Simulation summary

Calculations on MgLa<sub>2</sub>O<sub>4</sub> [I4/mmm] with r2SCAN+rVV10 yield a reciprocal of the direction-averaged inverse hole effective mass of 1.794 mₑ.
Calculations on Cd<sub>2</sub>SeTe [P-4m2] ((001) in-plane biaxial strain of -2.4%) with PET-OMAD-S+D3(BJ) (machine-learned potential) yield a lowest Γ-point phonon frequency excluding acoustic modes (imaginary reported as negative) of 26.70 cm-1.
With GGA-PBE, we obtain for InAl5 [C2/m] (+4.5% uniaxial strain along [001]) a density of states within about 0.2 eV of the Fermi energy of 0.415 states/eV per atom, an elastic strain energy of 2.402 meV per atom and an applied uniaxial stress (σ > 0 for tension) of 1.219 GPa.
Calculations on PbGe<sub>2</sub>Te<sub>2</sub>Se [P1] with GGA-PBEsol yield a formation energy per atom of -0.21 eV/atom.
Calculations on ScGe2GaS5 [P3m1] with rVV10 yield a volume per atom of 20.7 Å³ per atom.
Calculations on Cs2PtCl6 [Fm-3m] with HSEsol (remark: doubtful: the step to a band edge, which was taken from another method's bands, may not hold here) yield a calculated bandgap energy of 3.41 eV. When it is measured, the optical gap is 2.16 eV (powder).
With MACE-MPA-0 (machine-learned potential), we obtain for Cu<sub>9</sub>InSnSb [P4mm] a G<sub>VRH</sub> of 32.00 GPa, an E<sub>VRH</sub> of 87.26 GPa, a single-crystal elastic constant C11 of 145.0 GPa, a single-crystal elastic constant C12 of 87.86 GPa, a single-crystal elastic constant C13 of 87.38 GPa and a single-crystal elastic constant C33 of 142.6 GPa.
Calculations on SrCd<sub>3</sub>O<sub>4</sub> [R-3m] with GGA-PBEsol yield a density ρ of 7.324 g cm⁻³, a mean nearest-neighbour (NN) spacing of 2.391 angstrom, a cell parameter a of 3.434 angstrom, a c-axis length of 32.56 angstrom and an avg. NN distance at the Cd site (6 neighbors) of 2.380 angstrom.
With GGA-PBE, we obtain for MgSiP2 [R-3m] a formation energy per atom of -0.19 eV/atom.
With GGA-PBE, we obtain for La<sub>2</sub>CoIn<sub>5</sub>Ga<sub>5</sub> [I-4m2] a density ρ of 6.756 g cm⁻³, a mean nearest-neighbour (NN) spacing of 2.778 angstrom, a cell parameter a of 4.541 angstrom, a c-axis length of 30.02 angstrom and an avg. NN distance at the Co site (8 neighbors) of 2.592 angstrom.
Calculations on WSn<sub>3</sub>O<sub>8</sub> [Pmmm] (+1% biaxial strain in (100), no Poisson relaxation) with PET-OMAD-S (machine-learned potential) yield an elastic strain energy of 2.652 meV per atom and a mean in-plane stress (negative in compression) of 3.421 GPa.
Calculations on Zn<sub>2</sub>SSe [P-4m2] (+1.5% biaxial strain in (001), no Poisson relaxation) with GLLB-SC yield a m<sub>e</sub>* of 0.15 mₑ.
Calculations on CHf<sub>2</sub>O<sub>6</sub> [C222] with MACE-MPA-0 (machine-learned potential) yield a volume per atom of 17.6 Å³ per atom.
With GW (G0W0 from PBE), we obtain for hexagonal BN (uniaxial [1-100] strain of -2%) a calculated direct gap E<sub>g</sub>,dir of 5.196 eV. In the lab, BN (hexagonal (h-BN), P63/mmc) shows a smallest direct gap of 6.45 eV (film, doped, 300 K, photocurrent excitation spectroscopy).
Calculations on AsTe [Fm-3m] (+0.5% biaxial strain in the (001) plane) with GGA-PBEsol yield a density ρ of 6.665 g cm⁻³, a mean nearest-neighbour (NN) spacing of 2.919 angstrom, a smallest first-neighbour distance of tellurium of 2.919 angstrom, a longest Te–X distance (X = first-shell neighbor) of 2.940 angstrom and an out-of-plane strain ε<sub>⊥</sub> for the (001) orientation of -0.198 %.
With PBE+D3(BJ), we obtain for In<sub>3</sub>GaSe<sub>3</sub>S [P3m1] ((0001) in-plane biaxial strain of +1.6%) a volume per atom of 27.8 Å³ per atom.